First-principles data

strontianite (strontium carbonate) in Pnma, #62 | BEEF-vdW | incompressibility: 53 GPa; vs expt.: bulk modulus 59 GPa (strontianite (aragonite type), single crystal, 298 K, adiabatic, from single-crystal stiffnesses, Brillouin spectroscopy)
ferric selenite in P63/m, #176 | HSEsol | volume: 14 Å3/atom; vs expt.: volume 14.04 Å³/atom (293 K, diffraction)
fluorite-type SrCl2 in Fm-3m | r2SCAN meta-GGA | lattice parameter a: 6.992 Å; vs expt.: a = 6.98 Å (C1 (fluorite or antifluorite type))
Ag2I3O11V in Pbca, #61 | PBE0 | lattice parameter a: 7.129 Å | b-axis length: 35.431 Å | lattice parameter c: 8.047 Å
CaTa2O6 in Pnma | DFT-LDA | lattice parameter a: 10.984 Å | b-axis length: 7.425 Å | lattice parameter c: 5.262 Å; vs expt.: a = 11.068, b = 7.505, c = 5.378 Å (diffraction, on the paper's own axes)
trigonal tellurium | optB88-vdW | lattice parameter a: 4.469 Å | lattice parameter c: 6.005 Å; vs expt.: a = 4.456, c = 5.928 Å (293 K, selected value from a critical compilation)
chalcopyrite AgGaSe2 in I-42d | PBE0 | formation energy: -0.6 eV/atom; vs expt.: formation enthalpy -239.4 kJ/mol (298 K, EMF)
D022 Ni3V | rVV10 | volume: 11 Å3/atom; vs expt.: volume 11.14 Å³/atom (diffraction)